Calculated properties

compound  symmetry  case  experiment  method  remark  result
MnAg₃  Pm3̄m  lattice parameters set to MnPt₃ values  -  LDA+SOC  -  net spin moment 1.00 μ_B/atom
MnFe₅Pd₂  Pmmm  under biaxial strain of +1% in the (001) plane  -  SevenNet-0 (machine-learned potential)  doubtful: it relaxed to a cell whose proportions differ from the given one's by over 8%  energy difference ΔE with respect to the unstrained lattice 0.935 meV/atom; average of the two in-plane principal stresses (tension taken as positive) 1.191 GPa
C₆N₆S₃  P2₁  at 2 gigapascals  -  r²SCAN+D3(BJ)  -  unit-cell parameter a 4.686 Å; b lattice parameter 9.503 Å; c 9.776 Å; crystallographic density D_x 1.988 g/cm^3; mean distance to the closest neighbouring atom 1.343 Å; average S-site bond length (first coordination sphere) 1.648 Å
D019 Fe₃Ga  -  +2% uniaxial strain parallel to [0001]  -  DFT-PBEsol  -  net spin moment 1.62 μ_B/atom
CuAgAl2Te4  P1  -  -  sX-LDA  doubtful: it includes the strain energy of another functional's geometry  relative energy E_rel (reference: I4̄ ordering) 60.49 meV/atom
A15 V₃Ir  -  under biaxial strain of -1.2% in the (110) plane  unstrained V3Ir (Pm-3n): volume 13.70 Å³/atom (diffraction)  MACE-MPA-0 (machine-learned potential)  -  average volume per atom 13.2 A^3/atom
TiSe  P6₃/mmc  lattice parameters set to TiPo values  -  r²SCAN+SOC  -  N(E) within ~0.2 eV of E_F 1.196 states/eV per atom; average electron speed at the Fermi level 1.708 10⁵ m/s
Rb₂SnH₅F  I4mm  +2.25% strain along the [100] axis, no transverse cell relaxation  -  DFT-PBEsol  -  direction-averaged hole mass m_h (harmonic mean) 0.993 m₀; median optical excitation energy 7.069 eV; energy difference ΔE with respect to the unstrained lattice 0.416 meV/atom; longitudinal stress in uniaxial tension (+) or compression (−) 0.559 GPa
DyMnSb₂  P4/nmm  -  -  hybrid DFT (HSE06)  -  theoretical electronic band gap 0.00 eV
orthorhombic-I HfO₂  -  +1% uniaxial strain parallel to [100]  unstrained HfO2 (Pbca): volume 11.04 Å³/atom (diffraction)  PET-OMAD-S (machine-learned potential)  -  average volume per atom 10.9 A^3/atom
Ti3ZrBi2P2  P-3m1  P3m1 order with 4% unlike pairs  -  hybrid DFT (HSE06)  doubtful: it includes the strain energy of another functional's geometry  formation energy from the elements -0.92 eV atom⁻¹
Sr₂Pt₃LiBi₄  P4̄m2  -  -  vdW-DF-C09  -  N(E) within ~0.2 eV of E_F 0.379 states/eV per atom